Simulation summary

monoclinic gallium(III) oxide by PBE0@PBE -> theoretical direct band gap 4.384 eV [expt.: smallest direct gap = 4.9 eV (β, ARPES)]
diplatinum silicide (I4/mmm), (100) facet, t_film = 11.9 Å by PBE -> mean nearest-neighbour distance 2.462 Å, distance between the top and bottom atomic planes of the slab 10.01 Å, minimum interatomic distance 2.424 Å
Ge1 Si2 (P-3m1), (11-20) facet, 5.8 Å slab, dangling bonds saturated with H by PBEsol -> centre-to-centre vertical distance between the film's highest and lowest atoms other than hydrogen 3.893 Å, shortest distance between non-H atoms 2.342 Å
As5 Ga6 Sb1 (P1) by PBEsol -> theoretical HOMO-LUMO gap 0.019 eV
S1 Se3 Sr4 (R-3m), (10-10) facet, t_film = 3.8 Å by PET-OMat-S (machine-learned potential) -> surface formation energy 0.7 J m-2
titanium trialuminide, film with its surfaces parallel to the (100) planes, thickness ≈ 10 Å by PBE -> lattice parameter a 3.846 Å, unit-cell edge length b 8.613 Å, mean nearest-neighbour distance 2.722 Å, thickness t measured between outermost atomic centres 7.798 Å
2H-WSSe, 2D form, 1-layer by rev-vdW-DF2 -> harmonic mean of the directional hole effective masses 0.475 m₀
HfTe2 (P-3m1), sheet, 3 layers by vdW-DF-cx -> theoretical bandgap 0.0 eV
B1 cadmium oxide by MACE-MPA-0 (machine-learned potential) -> G_VRH 42.13 GPa, VRH-averaged elastic modulus E 113.4 GPa, C11 179.0 GPa, C12 94.86 GPa, C44 42.18 GPa, Poisson's ratio (Voigt–Reuss–Hill average) 0.346
Li4 Nb3 Ti1 (Im-3m) by SevenNet-0 (machine-learned potential) -> compression modulus 79 GPa
Pb6SeTe5 (P-3m1), (10-10) surface, 7.8 Å film by PBEsol -> VBM depth below vacuum 4.7 eV
Ba2Pt3O8 (R-3m) by LDA -> cell volume per atom 15 Å^3/atom
Au3 Cu1 Sn4 (C2/m), (100) facet, t_film = 5.5 Å by PBE -> electronic density of states near the Fermi level (within about 0.2 eV) 0.467 states/eV per atom
In2 S1 Se1 (Cm), 2D form, 1-layer by PBE+D3(BJ) -> cleavage energy 0.3 J m-2
wurtzite InP (P63mc), (10-10) surface, 14.4 Å film by PBE -> VBM depth below vacuum 5.1 eV [expt.: InP (F-43m): ionisation energy = 5.7 eV (photoemission threshold)]
As1 Cd1 Ge1 P1 (R3m) by r²SCAN -> electronic density of states near the Fermi level (within about 0.2 eV) 0.314 states/eV per atom
Al2 Ga1 In1 O6 (R3) by LDA -> cell volume per atom 10 Å^3/atom
Pt1 Si2 Zr1 (Pmn21), (100) facet, t_film = 8.1 Å by rev-vdW-DF2 -> electronic density of states near the Fermi level (within about 0.2 eV) 0.377 states/eV per atom
Br5 Cl4 Cs3 Mg3 (P-1) by SevenNet-0 (machine-learned potential) -> ΔE_f -1.9 eV/atom
Al3 Ga1 N3 P1 (P3m1), (11-20) facet, t_film = 6.6 Å by PET-OMAD-S (machine-learned potential) -> surface formation energy 1.1 J m-2
Ge2STe (Cm), (010) surface, 8.0 Å film by PBEsol -> VBM depth below vacuum 4.8 eV
cubic barium yttrium tantalate, (110) facet, t_film = 6.0 Å by PBE0@PBE -> theoretical bandgap 4.3 eV [expt.: bulk Ba2YTaO6 (Fm-3m): band gap = 4.6 eV (powder, diffuse reflectance)]
InGaSe2 (P-3m1), sheet, 1 layer by LDA (remark: doubtful) -> electron affinity 4.8 eV
MgGeN2 (P3m1), neutral Ge vacancy, under +2% of biaxial strain in the (0001) plane (on the ordered crystal's own axes), 36-atom cell, from the pure elements by PBE (remark: doubtful: it includes the strain energy of another functional's geometry) -> formation enthalpy 6.0 eV